Calculated properties

DFT (PBEsol) predicts that Cr₂CdC (R3m) has a volume of 12.0 Å³ per atom.
HSE06+D3(BJ) predicts that C₄H₈N₂OS (P2₁/c) has a volume of 9.8 Å³ per atom. Measurements on it find a volume of 10.29 Å³/atom (298 K, diffraction).
r2SCAN meta-GGA predicts that Co₄NiPd₃ (R3̄m) has a volume of 12.5 Å³ per atom.
EAM (force field) predicts that MgAu₂Al (Fm3̄m) has a volume of 18.3 Å³ per atom.
rev-vdW-DF2 predicts that TlGaSSe (P6₃mc) has a volume of 26.2 Å³ per atom.
r2SCAN+rVV10 predicts that C₁₀HgMn₂O₁₀ (P1̄) (+1.5% biaxial strain in the (010) plane) has a volume of 15.0 Å³ per atom. In experiments on unstrained C10HgMn2O10 (P-1), the volume is 16.19 Å³/atom (diffraction).
r2SCAN meta-GGA predicts that CoZr₄N₅ (I4/m) (spins alternating (001) planes) has a volume of 11.7 Å³ per atom.
OFR2 predicts that MgIrRuNiC (Pmmm) has a volume of 12.4 Å³ per atom.
r2SCAN+D3(BJ) predicts that Sb2Te3 (R-3m) (+1.5% biaxial strain in the (10-10) plane) has a volume of 32.0 Å³ per atom.
PET-OMat-S (machine-learned potential) gives HfPd (P4/nmm) (-3% biaxial strain in the (110) plane) a volume of 17.8 Å³ per atom.
PET-OMAD-S (machine-learned potential) predicts that HfRh₅ (Cmmm) (-1% biaxial strain in the (001) plane) has a volume of 14.2 Å³ per atom.
HSE06 hybrid DFT predicts that W₂O₅ (C2/c) has a volume of 11.6 Å³ per atom.
r2SCAN meta-GGA predicts that LiIrSn₂O₆ (R3) has a volume of 11.3 Å³ per atom.
PET-OMat-S (machine-learned potential) gives CdO (R3m) a volume of 17.1 Å³ per atom. Measurements on CdO (Fm-3m) find a volume of 12.94 Å³/atom (diffraction).
r2SCAN+rVV10 predicts that TaSnTeS2Se (Cm) has a volume of 26.3 Å³ per atom.
DFT-LDA predicts that Zr2FeIr2CoGa2 (P-4m2) has a volume of 14.3 Å³ per atom.
r2SCAN meta-GGA predicts that VMo₂C₂ (R3̄m) has a volume of 11.0 Å³ per atom.
DFT (PBEsol) predicts that Co₂Cu₃NiAl₆ (Pm) (+3% uniaxial strain along [001]) has a volume of 12.3 Å³ per atom.
r2SCAN meta-GGA predicts that Co₃Pd (Pmmn) has a volume of 11.9 Å³ per atom.
HSE03 gives WCu₃ (Immm) a volume of 12.7 Å³ per atom.
DFT (PBEsol) gives Hf₂FeCu₃Al₂ (P3m1) a volume of 14.6 Å³ per atom.
DFT (PBEsol) gives NbP₂ (C2/m) (+1% biaxial strain in the (001) plane) a volume of 15.8 Å³ per atom.
rev-vdW-DF2 predicts that TeS2 (P-3m1) has a volume of 24.2 Å³ per atom.
DFT-LDA predicts that PdN₂F₁₄ (I4/m) (+3% biaxial strain in the (001) plane) has a volume of 10.8 Å³ per atom.
SevenNet-l3i5+D3(BJ) (machine-learned potential) predicts that Ba₄Zr₃O₁₀ (I4/mmm) has a volume of 16.0 Å³ per atom.
r2SCAN meta-GGA predicts that Ru₂Ga₂Ge (P3̄m1) has a volume of 15.5 Å³ per atom.
SevenNet-0+D3(BJ) (machine-learned potential) predicts that Ga4AlAs3Sb2 (Imm2) (-0.75% biaxial strain in the (100) plane) has a volume of 24.8 Å³ per atom.
r2SCAN meta-GGA gives Sr₅Ag (P4/mmm) (+2% biaxial strain in the (100) plane) a volume of 48.1 Å³ per atom.
MACE-MPA-0 (machine-learned potential) predicts that CoPd (P3m1) has a volume of 13.3 Å³ per atom.
SevenNet-l3i5 (machine-learned potential) predicts that Hf₈Mo (I4/mmm) has a volume of 21.8 Å³ per atom.
r2SCAN+D3(BJ) gives C₄H₃F₂N (Pbca) (remark: doubtful) a volume of 10.0 Å³ per atom. When it is measured, the volume is 10.40 Å³/atom (120 K, diffraction).
DFT (PBEsol) gives InAl₇As₇P (Cm) a volume of 23.2 Å³ per atom.